Calculated properties

According to DFT-r2SCAN, orthorhombic intermetallic ScZr<sub>2</sub>Bi [Cmcm, orthorhombic] has a highest Γ-point phonon frequency without LO–TO splitting of 220 1/cm, a lowest optical phonon frequency of 51 1/cm and an RMS phonon frequency of 146 1/cm.
At the DFT-r2SCAN level, corundum-type Mg<sub>4</sub>Ta<sub>2</sub>O<sub>9</sub> shows a highest Γ-point phonon frequency without LO–TO splitting of 818 1/cm, a Raman scattering efficiency of the strongest peak in the 120–400 cm⁻¹ range of 19.0 10⁻⁹ per cm and steradian, an integrated intensity of the strongest Raman peak between 120 and 400 cm⁻¹ relative to the whole spectrum of 7 % and a combined scattering efficiency of all Raman peaks from 120 to 400 cm⁻¹ (longitudinal optical phonons omitted) of 72.7 10⁻⁹ per cm and steradian. When it is measured, the highest zone-centre phonon is 823 cm⁻¹ (powder, 84 K, Raman scattering).
According to r²SCAN+U, Li2Cu5Si4O14 [P-1] has a highest Γ-point phonon frequency without LO–TO splitting of 1015 1/cm, a strongest IR peak intensity normalized to the sum of all IR intensities of 13 %, a maximum IR mode intensity of 2169 km/mol per formula unit and a volume-normalized sum of all IR mode intensities of 59.74 km/mol per Å³.
According to DFT-r2SCAN, tetragonal Ti<sub>4</sub>TaN<sub>4</sub> (titanium tantalum nitride) [I4/m, tetragonal] has a highest Γ-point phonon frequency without LO–TO splitting of 624 1/cm, a lowest optical phonon frequency of 165 1/cm and an RMS phonon frequency of 413 1/cm.
According to DFT-r2SCAN, V<sub>2</sub>AlC MAX phase has a highest Γ-point phonon frequency without LO–TO splitting of 700 1/cm.
At the r²SCAN+U level, CuCd2(PO4)2 [P-1] shows a highest Γ-point phonon frequency without LO–TO splitting of 1067 1/cm, a strongest IR peak intensity normalized to the sum of all IR intensities of 24 %, a maximum IR mode intensity of 1887 km/mol per formula unit, a volume-normalized sum of all IR mode intensities of 47.41 km/mol per Å³ and a wavenumber of the most intense infrared absorption band of 973 1/cm.
At the DFT-r2SCAN level, rhombohedral SrBiFeTiO<sub>6</sub> [R3, rhombohedral] shows a highest Γ-point phonon frequency without LO–TO splitting of 753 1/cm, a strongest IR peak intensity normalized to the sum of all IR intensities of 29 %, a maximum IR mode intensity of 4066 km/mol per formula unit, a volume-normalized sum of all IR mode intensities of 112.54 km/mol per Å³ and a wavenumber of the most intense infrared absorption band of 243 1/cm.
At the DFT-r2SCAN level, BaAu2In [Pnma] shows a highest Γ-point phonon frequency without LO–TO splitting of 153 1/cm, a lowest optical phonon frequency of 23 1/cm and a Ba vibrational wavenumber (in phase with its own images) of 79.9 1/cm.